tetragonal silver indium disulfide by HSE06 -> average volume per atom 24.8 A^3/atom [observed: volume 24.16 Å³/atom (diffraction)]
CsSbSe2 [P21/c] by PBEsol -> average volume per atom 34.7 A^3/atom [observed: volume 35.65 Å³/atom (diffraction)]
Li(H2SeO3)(HSeO3) (lithium trihydrogen selenite) [Pc] by PBEsol -> average volume per atom 10.6 A^3/atom [observed: volume 10.82 Å³/atom (diffraction)]
GdPt [Pnma] by r2SCAN -> average volume per atom 22.8 A^3/atom [observed: volume 22.25 Å³/atom (diffraction)]
L21 Fe2VSn by LAK -> average volume per atom 15.9 A^3/atom [observed: volume 13.23 Å³/atom (diffraction)]
α-BIBO [C2] by vdW-DF2 -> average volume per atom 12.2 A^3/atom [observed: volume 11.13 Å³/atom (diffraction)]
K2CuNbS4 [Fddd] by r2SCAN+D3 -> average volume per atom 25.5 A^3/atom [observed: volume 26.50 Å³/atom (diffraction)]
half-Heusler ErPdBi by revPBE -> average volume per atom 25.5 A^3/atom